When unstrained InSe (P63/mmc) is measured, the band gap is 1.34 eV (12 K, photoluminescence).
Task: estimate the DD-r2SCANH result for β-InSe (uniaxially strained by +1% along [1-100]).
Answer: theoretical smallest direct gap 1.558 eV

Task: estimate the hybrid DFT (HSE06) result for Mo4AlSnC2 (P-6m2) (on the lattice of Nb4AlSnC2).
Answer: theoretical band gap 0.0 eV

Task: estimate the HSE03 result for Y3PtNi2 (P4/mmm).
Answer: volume 20 Å³ per atom

Task: estimate the hybrid DFT (HSE06) result for SrPtSi3 (I4mm).
Answer: density of states within about 0.2 eV of the Fermi level 0.254 states/eV per atom